| Compound | Space group | Case | Functional | Remark | Result | experiment |
|---|---|---|---|---|---|---|
| As4CrV3Zr4 | P21/m | (102) facet | r2SCAN | - | E_surf 1.87 J m-2 | - |
| FeN6Ta3 | Pnma | - | r2SCAN | - | volume per atom 11.7 Å3/atom | - |
| CuGe2O5 | Pmma | - | r2SCAN+rVV10 | - | ρ_calc 6.19 g/cm3; formation energy with respect to competing phases 63 meV/atom; energy of cohesion 4.88 eV/atom | - |
| ScTiFe3Si | P63mc | - | r2SCAN | - | largest site-resolved magnetic moment 2.18 Bohr magnetons; saturation magnetic polarisation J_s 0.59 T; abs((N_↑ − N_↓)/(N_↑ + N_↓)) at E_F 29 % | - |
| CGaN3Zn | Pmc21 | - | r2SCAN+rVV10 | - | calculated E_g (direct) 1.97 eV | - |
| Nb3V2Mn7 | R3m | - | r2SCAN | - | enthalpy of formation -0.03 eV/atom | - |
| AgBi3CaRhTi | P4/nmm | - | r2SCAN | - | enthalpy of formation -0.39 eV/atom | - |
| CoNb8Si2Te8 | C2 | - | r2SCAN+rVV10 | - | volume per atom 24.9 Å3/atom | - |
| Cr2S5Y2 | Pbam | - | r2SCAN+rVV10 | - | ρ_calc 4.11 g/cm3; formation energy with respect to competing phases 85 meV/atom; energy of cohesion 5.17 eV/atom; D(E_F) 0.39 per eV per atom | - |
| CuLa4OP4 | C2/m | - | r2SCAN+rVV10 | - | volume per atom 23.2 Å3/atom | - |
| diarsenic tritelluride | Cmc21 | - | G₀W₀@r2SCAN (with r2SCAN's spin-orbit coupling added) | - | calculated minimum direct band gap (G0W0+SOC) 1.84 eV; calculated G₀W₀+SOC gap difference E_g(direct) − E_g(fundamental) 0.47 eV | - |
| B3CuNb5 | I4/mcm | - | r2SCAN | the magnetic order is undecided | largest site-resolved magnetic moment 0.08 Bohr magnetons; saturation magnetic polarisation J_s 0.04 T; abs((N_↑ − N_↓)/(N_↑ + N_↓)) at E_F 7 %; ferromagnetic stabilization energy relative to the lowest competing magnetic order 0.0 meV per magnetic atom | - |
| O5Sr3Zr | P-1 | - | r2SCAN | - | volume per atom 16.1 Å3/atom | - |
| NiW3 | P21/m | - | r2SCAN | - | ρ_calc 17.43 g/cm3; formation energy with respect to competing phases 47 meV/atom; energy of cohesion 7.12 eV/atom; D(E_F) 0.46 per eV per atom | - |
| O2SnTi | P2/m | - | r2SCAN+U+rVV10 | - | volume per atom 14.9 Å3/atom | - |
| Fe3La3V4 | P4/nmm | - | r2SCAN | - | volume per atom 21.5 Å3/atom | - |
| Co7O12Ta | P1 | - | r2SCAN+U | - | enthalpy of formation -1.49 eV/atom | - |
| TiNbSn2 | P1 | - | r2SCAN | - | ρ_calc 7.75 g/cm3; formation energy with respect to competing phases 17 meV/atom; energy of cohesion 4.66 eV/atom; D(E_F) 0.33 per eV per atom | - |
| yttrium monocarbide | Cmc21 | - | r2SCAN+rVV10 | - | largest site-resolved magnetic moment 0.07 Bohr magnetons; saturation magnetic polarisation J_s 0.00 T; abs((N_↑ − N_↓)/(N_↑ + N_↓)) at E_F 0.00 %; ferromagnetic stabilization energy relative to the lowest competing magnetic order -4 meV per magnetic atom | - |
| CoMo2NiPt3 | Cmcm | - | r2SCAN | the magnetic order is undecided | net spin moment 0.00 μB per atom | - |
| Ni3IrO6 | R3 | - | HSE06 | - | largest site-resolved magnetic moment 1.64 Bohr magnetons; saturation magnetic polarisation J_s 0.35 T | - |
| CInMn2 | P63/mmc | - | r2SCAN | - | net spin moment 0.00 μB per atom | - |
| Ga | Cmcm | - | r2SCAN | - | volume per atom 18.1 Å3/atom | volume = 18.68 Å³/atom (257 K, diffraction) |
| Ag2Cu2Fe5NaSe10 | P2 | - | HSE06 | - | calculated E_g (direct) 1.72 eV; calculated electronic band gap E_g with SOC included 1.63 eV | - |
| Be4As2S | P-4m2 | (101) surface | r2SCAN+rVV10 | may be polar | E_surf 0.86 J m-2 | - |
| GeO6Si2 | P42/mnm | - | r2SCAN | - | enthalpy of formation -2.51 eV/atom | - |
| CrTiF8 | P-1 | - | r2SCAN+U+rVV10 | - | volume per atom 12.8 Å3/atom | - |
| Al8Fe4Sm | P1 | - | r2SCAN | - | volume per atom 15.0 Å3/atom | - |
| Cs8Rb4TiPb5Sn3S4 | P1 | - | r2SCAN+rVV10 | - | enthalpy of formation -0.78 eV/atom | - |
| BeHgO2 | P41212 | - | r2SCAN+rVV10 | - | ρ_calc 9.17 g/cm3; formation energy with respect to competing phases 137 meV/atom; energy of cohesion 4.18 eV/atom | - |
| As4Nb2Sr3 | P21/c | - | r2SCAN | - | volume per atom 27.0 Å3/atom | - |
| Fe4NaSi4Th | P4/mmm | - | r2SCAN | - | net spin moment 0.92 μB per atom | - |